Calculated properties

formula	symmetry	case	method	remark	cell volume per atom [Å3/atom]	measured
Ti₃Pt₃Ge₂Si	No. 44	-	GGA-PBEsol	-	17.0	-
Sr2Y2O4IBr	P4mm	-	HSE	-	22.2	-
NbWGe	No. 129	-	PET-OMat-S (machine-learned potential)	-	16.8	-
ZrTiGe₂O₈	No. 82	(001) biaxial strain, ε = +1.2%	r²SCAN	-	10.1	-
carbon disulfide (CS₂)	No. 136	-	r2SCAN+rVV10	-	26.4	-
TiW₈	No. 139	-	SG4	-	15.7	-
Hf₂NiCu₃AlGa	No. 156	at a pressure of 7.5 GPa	CHGNet 0.3.0 (machine-learned potential)	-	14.3	-
MoCr₃Al₂C₂	No. 156	-	TM	-	11.4	-
SrMnF₆	No. 149	-	WC	-	15.2	-
BaTiAs2	P63/mmc	-	GGA-PBEsol	-	23.8	-
InB3AsSb3	Pmm2	-	r²SCAN	-	21.9	-
2H-germanium	-	(112̄0) biaxial strain, ε = +1.5%	HSE	-	23.5	unstrained Ge (Fd-3m): volume 22.64 Å³/atom (298 K, diffraction)
MnNiGe	P63/mmc	spins parallel	r²SCAN	doubtful	13.0	-
IrAuCu₄	No. 47	-	PET-OMat-S (machine-learned potential)	-	13.4	-
FeNi₅Al₂	No. 139	-	r²SCAN	-	11.2	-
lonsdaleite (carbon)	-	-	GGA-PBEsol	-	5.6	volume 5.66 Å³/atom (diffraction)
CrIrTe	No. 63	at a pressure of 4 GPa	vdW-DF3-opt1	-	18.7	-
Cs₂Cu₂ZrTe₄	No. 5	-	r²SCAN	-	34.8	-
ordered Cu₃Sn₀.₅Ge₀.₅	No. 123	-	HSE	-	13.6	-
LaPdAuSn₂	No. 129	under uniaxial strain of +1.5% in the [110] direction	GGA-PBEsol	-	22.9	-
ordered Mg₀.₅Zn₀.₅Pd	No. 123	P4/mmm ordering, 67% unlike pairs	GGA-PBEsol	-	14.4	-
La₃AuN₃	No. 123	-	SOGGA	-	17.7	-
anti-CdI2-type dititanium oxide	-	under uniaxial strain of -0.5% in the [0001] direction	PET-OMat-S (machine-learned potential)	-	12.3	-
Cs2ReF6	P-3m1	-	SevenNet-0+D3(BJ) (machine-learned potential)	-	19.1	-